Computed values

r2SCAN meta-GGA gives orthorhombic Ba3Ga3Si2 (space group Cmcm) a cell volume per atom of 29 Å3/atom.

r2SCAN meta-GGA predicts that rhombohedral YNb2Ni9 (space group R-3m) has a cell volume per atom of 13 Å3/atom.

r2SCAN meta-GGA gives rhombohedral YCuAu4Ga2 (space group R-3m) a cell volume per atom of 18 Å3/atom.

r²SCAN+rVV10 predicts that orthorhombic Cs2CrAs2 (space group Ibam) has a cell volume per atom of 35 Å3/atom.

r2SCAN meta-GGA gives monoclinic Ca2Pd2Sn3 (space group C2/m) a cell volume per atom of 23 Å3/atom.

r2SCAN meta-GGA gives orthorhombic V3SnC (space group Cmcm) a cell volume per atom of 14 Å3/atom.

r2SCAN meta-GGA gives orthorhombic La2MgCo2 (space group Immm) a cell volume per atom of 23 Å3/atom.

r2SCAN meta-GGA predicts that tetragonal Fe2Rh9Zn (space group P4/mmm) has a cell volume per atom of 14 Å3/atom.

r2SCAN meta-GGA predicts that triclinic NaAmP2S6 (space group P-1) has a cell volume per atom of 24 Å3/atom.

r2SCAN meta-GGA gives cubic Ni3CrTe4 (space group P-43m) a cell volume per atom of 23 Å3/atom.

r2SCAN meta-GGA predicts that cubic FeCo10B3 (space group Fm-3m) has a cell volume per atom of 10 Å3/atom.

r2SCAN meta-GGA gives tetragonal BaAg6Ge2 (space group P4/mmm) a cell volume per atom of 21 Å3/atom.

r2SCAN meta-GGA predicts that orthorhombic Y6IrZn5 (space group Cmmm) has a cell volume per atom of 22 Å3/atom.

r2SCAN meta-GGA gives trigonal LiBiHgF6 (space group P-31c) a cell volume per atom of 15 Å3/atom.

r2SCAN meta-GGA gives triclinic NaEu(SeO4)2 (space group P-1) a cell volume per atom of 14 Å3/atom.

r2SCAN meta-GGA predicts that orthorhombic Mg8RuPt2 (space group Immm) has a cell volume per atom of 18 Å3/atom.

r2SCAN meta-GGA predicts that NaCu3TiS4 (space group P-43m) has a cell volume per atom of 20 Å3/atom.

r2SCAN meta-GGA gives tetragonal Ti5AuAl2 (space group I4/mmm) a cell volume per atom of 17 Å3/atom.

r²SCAN+rVV10 gives rhombohedral MgIn2S4 (space group R-3m) a cell volume per atom of 24 Å3/atom. In the lab, MgIn2S4 (Fd-3m) shows a volume of 21.80 Å³/atom (diffraction).

r2SCAN meta-GGA predicts that NiPdB (space group P21/m) has a cell volume per atom of 10 Å3/atom.

r²SCAN+rVV10 gives orthorhombic RbYHgS3 (space group Cmcm) a cell volume per atom of 27 Å3/atom.

r2SCAN meta-GGA predicts that hexagonal SrCa2Ag6 (space group P6/mmm) has a cell volume per atom of 24 Å3/atom.

r2SCAN meta-GGA predicts that monoclinic Na2AsS2 (space group C2/m) has a cell volume per atom of 24 Å3/atom.

r2SCAN meta-GGA predicts that monoclinic Ag5In6 (space group C2/m) has a cell volume per atom of 22 Å3/atom.